Compound & Symmetry & Functional & Lattice parameter a [angstrom] & Lattice parameter c [angstrom] & Crystallographic density D_x [g/cc] & Mean nearest-neighbour distance [angstrom] & measured \\
\hline
NaLiGa2Se4 & I-4 & DFT-r2SCAN & 6.267 & 10.26 & 3.998 & 2.487 & - \\
rhombohedral AlCOSc & R-3m & DFT-r2SCAN & 3.269 & 30.08 & 3.576 & 1.989 & a = 3.26, c = 30.116 Å (293 K, X-ray diffraction) \\